HSE06 run on Tl3AsS4 (Pnma, no. 62) finished: average volume per atom = 29.9 Å^3/atom; vs experiment: volume 27.39 Å³/atom (diffraction)
PBEsol run on perovskite potassium trifluorozincate finished: average volume per atom = 13.3 Å^3/atom; vs experiment: volume 13.29 Å³/atom (diffraction)
revPBE+D3 run on δ-MoN (P63mc) finished: average volume per atom = 9.8 Å^3/atom; vs experiment: volume 10.01 Å³/atom (diffraction)
revPBE+D3 run on Sc5Ge3 (P6_3/mcm, no. 193) finished: average volume per atom = 19.2 Å^3/atom
r2SCAN+D4 run on tenorite (copper(II) oxide) finished: average volume per atom = 10.7 Å^3/atom; vs experiment: volume 10.13 Å³/atom (diffraction)
PBE+D3 run on SrO2 (I4/mmm) finished: average volume per atom = 14.0 Å^3/atom; vs experiment: volume 13.76 Å³/atom (diffraction)
r2SCAN+D4 run on LaNi12B6 (Cmc2_1, no. 36) finished: average volume per atom = 10.1 Å^3/atom; vs experiment: volume 10.37 Å³/atom (diffraction)
PBE run on rubidium chlorate (RbClO3) (R3m, no. 160) finished: average volume per atom = 20.1 Å^3/atom; vs experiment: volume 17.51 Å³/atom (diffraction)
PBEsol run on merenskyite (palladium ditelluride) finished: average volume per atom = 23.9 Å^3/atom; vs experiment: volume 23.90 Å³/atom (113 K, diffraction)
vdW-DF-cx run on RbBi2 (Fd-3m, no. 227) finished: average volume per atom = 35.8 Å^3/atom
optB88-vdW run on beta-brass (CuZn) (Pm-3m) finished: average volume per atom = 13.0 Å^3/atom; vs experiment: volume 12.77 Å³/atom (diffraction)
r2SCAN+rVV10 run on CaFe4Sb12 (Im-3) finished: average volume per atom = 22.6 Å^3/atom